DFT results

Formula, Symmetry, System, Theory, Remark, Result, lab value
WSSe, Pm, "sheet, 1 layer", LDA, -, mean electron effective mass 0.36 m_e, -
(100) MgCd4O5 surface, I-4, 3.9 Å thin film, HSE06, -, electron affinity 4.55 eV, -
Mg3CuAl3Ge2, P31m, "Ni substituting for Ge, 1 in 6", HSE06, -, density of states within about 0.4 eV of the Fermi level 0.222 states/eV per atom, -
(110) Tl2TeCl2Br4 surface, C2/m, 11.9 Å thin film, r2SCAN+rVV10, -, ionization energy 6.64 eV, -
CaZn4Ge3, P4/mmm, "O_i^{×} center, calculated in a cell of 32 atoms", optB86b-vdW, doubtful, density of states within about 0.4 eV of the Fermi level 0.204 states/eV per atom, -
(010) double perovskite Sr2YTaO6 surface, -, 8.8 Å thin film, HSE06, -, computed smallest direct gap 4.855 eV, "bulk Sr2YTaO6 (P21/c): optical gap 4.7 eV (at room temperature, from the onset of optical absorption)"
Li5CrCl8, Cmmm, "V_Cl^{×} center (next to 5 Li), calculated in a cell of 28 atoms", r²SCAN, -, mean outward shift of the defect site's first shell of neighbours 0.332 Å; largest shift of a host atom 0.346 Å, -
Ru5Pt2, Immm, -, PET-MAD-S 1.6 (machine-learned potential), -, shear modulus (Hill average) 143.9 GPa; Young's modulus (Hill average) 365.6 GPa; Poisson's ratio (Hill average) 0.270; longitudinal speed of sound in a polycrystal 5.493 km/s; transverse speed of sound in a polycrystal 3.084 km/s; elastic Debye temperature 423.6 K, -
Pb3Sn2SSe4, I4/mmm, "(100) surface, 4.2 Å film", r2SCAN+rVV10, -, electron affinity 3.32 eV, -
PtSnNb2S8, Pm, -, r2SCAN+rVV10, -, lattice constant a 8.340 Å; lattice constant b 3.499 Å; lattice constant c 8.433 Å; density 5.115 g/cm³; mean distance to the nearest neighbour 2.441 Å; β of the conventional cell 94.06 °, -
MgLaSn6, P4/mmm, -, HSE06, -, density of states within about 0.4 eV of the Fermi level 0.380 states/eV per atom, -
(100) In3Al2PAs4 surface, Imm2, 8.3 Å thin film, PBEsol, -, electron affinity 4.10 eV, -